## AuCo4Sc [F-43m, No. 216]
GGA-PBEsol results
spin polarisation near the Fermi level: -79.87 %
Hill-averaged shear modulus GH: 76.83 GPa
Hill Young's modulus EH: 202.6 GPa
second-order elastic constant C11: 277.4 GPa
second-order elastic constant C12: 140.4 GPa
second-order elastic constant C44: 82.96 GPa

## Al5Cu [P-1, No. 2]
GGA-PBEsol results
resistivity ρ at 300 K: 5.4 μΩ-cm

## CdI2-type hafnium diselenide, -1% [11-20] uniaxial strain
HSE06+D3(BJ) results
computed direct band gap: 2.131 eV
experimental value: unstrained HfSe2 (1T, P-3m1): smallest direct gap 2.02 eV (reflectivity)

## cubic HfCaF6
PET-MAD-S 1.6+D3(BJ) (machine-learned potential) results
ΔHf: -4.15 eV atom⁻¹